Task: estimate the PET-OMAD-S (machine-learned potential) result for GaAlAsSb (Cc) (remark: without LO-TO splitting).
Answer: highest phonon wavenumber at q = 0 (without LO–TO splitting) 337 cm^-1

Task: estimate the MVS result for B2 FeSi (biaxial ε∥ = +1%, (001) plane).
Answer: density of states within about 0.2 eV of the Fermi energy 0.401 states/eV per atom

Q: What does GGA-PBEsol give for wolframite TaInO4?
A: The volume is 12.1 Å3/atom.
Experiment gives it a volume of 11.98 Å³/atom (diffraction).

Task: estimate the GGA-PBEsol result for TiRhNiAl (F-43m) (remark: without LO-TO splitting).
Answer: highest phonon wavenumber at q = 0 (without LO–TO splitting) 315 cm^-1

Q: What does r2SCAN+D3(BJ) give for HfGa2MgO6 (R3)?
A: The total (electronic + ionic) dielectric constant is 14.6.

Q: What does r2SCAN+D3(BJ) give for VHf2Se4Te2 (P3m1) (remark: without LO-TO splitting)?
A: The highest phonon wavenumber at q = 0 (without LO–TO splitting) is 248 cm^-1.

Q: What does MACE-MPA-0 (machine-learned potential) give for GaSbTeO6 (P312)?
A: The incompressibility is 66 GPa.

Q: What does optB88-vdW give for AlB2-type MnB2?
A: The net spin moment is 0.00 μB/atom.
When it is measured, the saturation moment per atom is 0.0633 μB (AlB2 type).

Task: estimate the r²SCAN result for Al2Au2SSe3 (C2).
Answer: transverse elastic wave velocity in the polycrystal 1.566 km/s and Debye temperature from elastic constants 181.3 K

Task: estimate the PET-OMat-S (machine-learned potential) result for half-Heusler TiPtGe (F-43m) (+0.8% biaxial strain in the (001) plane) (remark: without LO-TO splitting).
Answer: highest phonon wavenumber at q = 0 (without LO–TO splitting) 235 cm^-1

Task: estimate the DFT-LDA result for Sn2ZrO6 (P-31m) (remark: doubtful).
Answer: harmonic mean of the directional hole effective masses 1.291 m0

Q: What does PET-OMAD-S+D3(BJ) (machine-learned potential) give for Sn2HfS6 (R-3) (remark: without LO-TO splitting)?
A: The highest phonon wavenumber at q = 0 (without LO–TO splitting) is 331 cm^-1.

Task: estimate the GGA-PBEsol result for SbRuF6 (R-3).
Answer: net spin moment 0.12 μB/atom

Task: estimate the rVV10 result for YSeI (Pmmn) (biaxial ε∥ = -3%, (001) plane).
Answer: strain energy 16.17 meV atom⁻¹ and mean biaxial stress (tension positive) -2.473 GPa

Task: estimate the AM05 result for MnP-type VS (biaxial ε∥ = +1%, (001) plane).
Answer: volume 13.1 Å3/atom
In experiments on unstrained VS (Pnma), the volume is 14.11 Å³/atom (diffraction).

Task: estimate the PET-OMat-S (machine-learned potential) result for AlIn2BAs4 (Amm2).
Answer: lowest zone-center optical phonon frequency (negative if imaginary) 41.85 cm^-1

Q: What does GGA-PBEsol give for Al2Co2SiGe (Imma)?
A: The volume is 13.5 Å3/atom.

Task: estimate the HSE result for Mg3CaH4N4 (P2).
Answer: crystallographic density Dx 2.275 g/cm^3, mean distance to the closest neighbouring atom 1.421 Å, unit-cell edge length a 4.764 Å, unit cell dimension b 4.596 Å, cell length c 5.773 Å and β angle of the conventional unit cell 92.43 °

Task: estimate the r2SCAN+SOC result for GaInIr2 (P4/mmm).
Answer: density of states within about 0.2 eV of the Fermi energy 0.305 states/eV per atom and average Fermi velocity 7.224 10⁵ m/s

Task: estimate the HSE result for Zn4BeS4Se (R3m).
Answer: calculated energy gap 3.03 eV

Task: estimate the MACE-MPA-0 (machine-learned potential) result for Bi3AuNi (P2_1/m) (shear strain of +6.75% between the [010] and [001] directions) (remark: without LO-TO splitting).
Answer: highest phonon wavenumber at q = 0 (without LO–TO splitting) 175 cm^-1

Task: estimate the HSE result for SnZn2CuSr (Imm2) (at the lattice parameters of SrAuZn2Sn).
Answer: density of states within about 0.2 eV of the Fermi energy 0.415 states/eV per atom

Q: What does PET-OMat-S+D3(BJ) (machine-learned potential) give for AgScS2 (C2)?
A: The volume is 19.1 Å3/atom.

Q: What does vdW-DF-C09 give for Pt2TaMg (P4/mmm)?
A: The volume is 15.7 Å3/atom.